## Zr2CSn MAX phase, biaxial ε∥ = +0.75%, (0001) plane
PET-OMat-S (machine-learned potential) results
mean atomic volume: 18 Å³/atom

## Mo-Ir compound MoIr (R-3m, No. 166)
MACE-MPA-0 (machine-learned potential) results
mean atomic volume: 15 Å³/atom
measured: MoIr (Pmma): volume 14.64 Å³/atom (diffraction)

## yttrium gallium aluminum nitride YGa2AlN4 (P-42m, No. 111)
PBE results
calculated density: 4.970 g/cm3
nearest-neighbor distance averaged over all atoms: 1.990 angstrom
a: 4.734 angstrom
c: 4.642 angstrom
mean bond length between the Y site and its 4 nearest neighbours: 2.194 angstrom

## bismuth lead tantalum oxide BiPb2TaO6 (Fm-3m, No. 225)
LDA results
mean atomic volume: 15 Å³/atom

## molybdenum tin sulfide MoSn3S8 (R-3m, No. 166), biaxial ε∥ = -2.4%, (11-20) plane
RPBE results
remark: doubtful: the run may have ended in a false, metastable or unconverged electronic or spin state
N(E) within ~0.4 eV of EF: 0.471 states/eV per atom
maximum local spin moment: 0.001 μB

## thallium iodide TlI (F-43m, No. 216)
PBEsol results
orientationally averaged effective hole mass (harmonic average): 1.074 m_e

## niobium titanium oxide NbTi3O8 (Immm, No. 71)
PBE results
remark: doubtful: the average over energy may be far from the value at the Fermi level itself, and can even change the other way
N(E) within ~0.4 eV of EF: 0.356 states/eV per atom

## ZnIn4SiN6 (Cm, No. 8)
HSE06+D3(BJ) results
computed smallest valence-to-conduction band gap at the same k-point: 1.112 eV

## MgPbSn (Fmmm)
MACE-MPA-0 (machine-learned potential) results
remark: without LO-TO splitting
ω_max(Γ): 242 1/cm

## titanium aluminum nitride Ti4AlN3 (P63/mmc, No. 194), under biaxial strain of +3% in the (0001) plane, other dimensions fixed
PBEsol results
nearest-neighbor distance averaged over all atoms: 2.202 angstrom
d_min(Al–first shell): 2.872 angstrom
longest Al bond length in the first coordination shell: 3.053 angstrom

## chromium vanadium molybdenum nitride CrVMoN3 (P3m1, No. 156), at 4.5 GPa
PBE results
remark: doubtful
mean atomic volume: 9 Å³/atom

## CaPt2Cd (Fm-3m)
PET-OMat-S (machine-learned potential) results
remark: without LO-TO splitting
ω_max(Γ): 222 1/cm

## InS, sheet, +1.5% uniaxial strain in its plane, at right angles to a shortest lattice vector, other dimensions held
PBEsol results
CBM depth below vacuum: 4.8 eV

## Hf3S4Se2 (P-3m1, No. 164)
optB88-vdW results
average electron effective mass: 0.55 m_e

## GePb3C3Sn (Pmm2, No. 25)
r2SCAN results
longest Sn bond length in the first coordination shell: 2.243 angstrom

## baddeleyite-type HfO2
PBE results
formation energy from the elements: -3.6 eV/atom
measured: formation enthalpy -1145 kJ/mol, or -3.955 eV/atom (298 K, Barin thermochemical tables)

## Al3P2As (Imm2, No. 44)
PET-OMAD-S+D3(BJ) (machine-learned potential) results
formation energy from the elements: -0.5 eV/atom

## cadmium mercury selenide CdHgSe2 (R3m, No. 160)
PBE+D3(BJ) results
formation energy from the elements: -0.3 eV/atom

## SnC2O6 (C2), +1.5% shear strain between [001] and [010]
PBEsol results
nearest-neighbor distance averaged over all atoms: 1.446 angstrom
d_min(O–first shell): 1.362 angstrom
longest O bond length in the first coordination shell: 1.436 angstrom

## Ga2PAs (P3m1), +3% biaxial strain in the (0001) plane
PBEsol results
mean atomic volume: 22 Å³/atom

## iron oxide Fe4O5 (Cmcm, No. 63)
PBEsol results
formation energy from the elements: -1.1 eV/atom

## Al-Rh compound Al2Rh (P4/mmm, No. 123)
PBE results
remark: without LO-TO splitting
ω_max(Γ): 357 1/cm

## Ba2MgNi4Ge4 (Cmcm)
PBE results
formation energy from the elements: -0.5 eV/atom

## 3C-SiC (F-43m), +3% shear strain between [001] and [110]
PBE results
static dielectric constant κ: 10
measured: unstrained SiC (3C, F-43m): static permittivity 9.7 (300 K)

## GaAlNP (Pmm2, No. 25)
r2SCAN results
bulk modulus B0: 128 GPa

## BaLi2SnSe4 (I-4)
PBE results
mean atomic volume: 30 Å³/atom

## indium gallium oxide InGaO3 (R32, No. 155)
HSE06+D3(BJ)-ATM results
computed band gap: 3.4 eV
measured: InGaO3 (β-Ga2O3 type, C2/m): band gap 3.3 eV (approximate)

## Zn3S2Se (P3m1)
PBE results
orientationally averaged effective hole mass (harmonic average): 0.373 m_e

## D022 TiAl3 (I4/mmm, No. 139)
PW91 results
remark: without LO-TO splitting
ω_max(Γ): 340 1/cm

## La2MoN2O2 (P-6m2, No. 187), at 6 GPa
WC results
N(E) within ~0.2 eV of EF: 0.305 states/eV per atom
maximum local spin moment: 0.723 μB

## yttrium scandium iron antimonide Y3Sc3FeSb2 (Amm2, No. 38), uniaxial strain ∥ [010]: +1%
r2SCAN results
mean atomic volume: 25 Å³/atom

## BaSrZr2O6 (P4/mmm)
LAK results
remark: doubtful: it includes the strain energy of another functional's geometry
relative energy E_rel (reference: Amm2 structure): 0.01 meV per atom